First-principles data

| Formula | Symmetry | System | Functional | Remark | Result | measured |
|---|---|---|---|---|---|---|
| InHg | R$\bar{3}$m, #166 | neutral Hg-site vacancy ($\mathrm{V_{Hg}}$), 32-atom host supercell, Hg-rich regime | DFT (LDA) | doubtful: it includes the strain energy of another functional's geometry | defect formation enthalpy ΔH$_f$ 0.61 eV | - |
| 3R-GaSe | - | 2D sheet, 2 monolayers | vdW-DF | - | IP 5.58 eV | GaSe (P-6m2): ionisation energy = 5.4 eV (ultraviolet photoemission in ultrahigh vacuum) |
| Ga4TeSe3 | P2/m | sheet, 2 layers | SevenNet-0+D3(BJ) (machine-learned potential) | - | energy of cleavage 0.31 J m-2 | - |
| (100)-oriented TiZrO$_4$ surface | I$\bar{4}$m2, #119 | 5.9 Å slab | HSEsol | - | theoretical smallest direct gap 4.303 eV | bulk TiZrO4 (alloy, Pbcn): band gap = 3.65 eV (diffuse reflectance at room temperature) |